DFT results

compound, space group, case, measured, method, atomic volume [Å³/atom]
MgSr5, P-6m2, -, -, PBEsol, 47.6
ZnCaBaTe3, Cmcm, -, -, HISS, 33.7
Sc4P3Se, Pm-3m, -, -, SCAN+rVV10, 19.0
AuAgN4Te2, P-1, uniaxial [010] strain of -0.75%, -, rVV10, 26.3
NiIrMoW, Pmmm, -, -, r2SCAN+rVV10, 13.8
Sr2GeO4, Ama2, -2% biaxial strain in the (010) plane, -, rigid-ion Morse (force field), 16.2
AgKRb4Te2H2, I4/mmm, -, -, LDA, 28.5
AlTl2LiF6, Fm-3m, -, -, PBEsol, 13.3
Al3TaTi2, Cmmm, -, -, PBEsol, 15.9
In3NiLa4, Pmm2, -, -, HSE06, 30.4
ordered Si0.5Ge0.5, I2_13, -, -, GFN1-xTB (tight binding), 21.2
BiNi2LaC, Cmcm, -, -, PBEsol, 17.5
Cs2HfCl4Br2, C2/m, +3% biaxial strain in the (100) plane, -, PET-OMAD-S (machine-learned potential), 33.1
PbK2Se2, P-3m1, -, -, PET-OMAD-S (machine-learned potential), 32.1
lithium niobite (NbLiO2), -, (10-10)-plane biaxial strain: -2%, unstrained NbLiO2 (P63/mmc): volume 9.66 Å³/atom (diffraction), HSE06, 9.1
CaKAt3, P6_3/mmc, -, -, PBEsol, 46.5
HfZrO4, Cmmm, +0.5% biaxial strain in the (100) plane, -, PBEsol, 12.7
BeC2, P4_2/mnm, -, -, BEEF-vdW, 10.1
Y3CuZn2, P4/mmm, -, -, r2SCAN+SOC, 22.0
Al2Ga2GeSb2Te, C2, -, -, PBEsol, 27.7
ScBa2O3F, P4/nmm, uniaxial [001] strain of -2.4%, -, PBEsol, 16.2
NbTiC2, P-6m2, -, -, PBEsol, 12.4
Zn5MgO6, P-3m1, -, -, AM05+U, 9.2
Pd5Co4, I4/mmm, -, -, MACE-MPA-0 (machine-learned potential), 13.7